First-principles data

| compound | space group | functional | result | experiment |
|---|---|---|---|---|
| SrCd2Si2 | I4/mmm | DFT-r2SCAN | net magnetic moment μ 0.00 μB per atom | - |
| SrCaRh | Pnma | DFT-PBE | average volume per atom 28.0 A^3/atom | - |
| AcCuO3 | Pm-3m | DFT-r2SCAN | net magnetic moment μ 0.00 μB per atom | - |
| Cs3TaS4 | I-43m | DFT-HSE06 | calculated minimum vertical gap between the valence and conduction bands 3.68 eV; calculated band-gap energy (incl. SOC) 3.66 eV; density ρ 3.83 g/cc; signed distance to the hull of all other phases (positive above) 59 meV/atom | - |
| Cu3FeS4 | I-42m | DFT-r2SCAN | site magnetic moment (max.) 3.27 Bohr magnetons; μ0M 0.25 T; absolute spin polarisation at the Fermi level 79 %; magnetic energy difference ΔE = E_other − EFM (lowest-energy other order) 113 meV per magnetic atom | - |
| Tl4ZrO4 | P42/m | r2SCAN+rVV10 | density ρ 8.95 g/cc; signed distance to the hull of all other phases (positive above) 36 meV/atom; atomisation energy per atom 4.66 eV per atom | - |
| Cs2BaTa2O7 | I4/mmm | DFT-r2SCAN | shear modulus μ 47.8 GPa; elastic modulus (E) 117 GPa | - |
| anti-rutile Ti2N | - | DFT-PBE | average volume per atom 12.4 A^3/atom | volume 12.37 Å³/atom (diffraction) |
| CaPd3O4 | Pm-3n | DFT-r2SCAN | density ρ 7.35 g/cc; signed distance to the hull of all other phases (positive above) -104 meV/atom; atomisation energy per atom 4.57 eV per atom; density of states at the Fermi level 0.13 per eV per atom | - |
| NbSiS2Br6 | P-1 | r2SCAN+rVV10 | density ρ 3.64 g/cc; signed distance to the hull of all other phases (positive above) 10 meV/atom; atomisation energy per atom 3.60 eV per atom | - |
| scheelite-type RbOsO4 | - | DFT-r2SCAN | density ρ 4.97 g/cc; atomisation energy per atom 4.77 eV per atom | - |
| NbIBr2Cl | Immm | r2SCAN+rVV10 | density ρ 4.56 g/cc; signed distance to the hull of all other phases (positive above) 26 meV/atom; atomisation energy per atom 3.57 eV per atom | - |